Crystal, Symmetry, System, experiment, Method, Volume [Å³/atom]
tantalum vanadium sulfide TaVS₅, Pm, -, -, DFT-PBE, 22.2
AlW6, Fmmm, -, -, DFT-PBEsol, 15.6
Nb, -, -, volume = 18.07 Å³/atom (diffraction), DFT-PBE, 18.1
Ti₃Mo₃C₄Si₂, P3m1, (0001)-plane biaxial strain: +0.8%, -, DFT-PBEsol, 11.8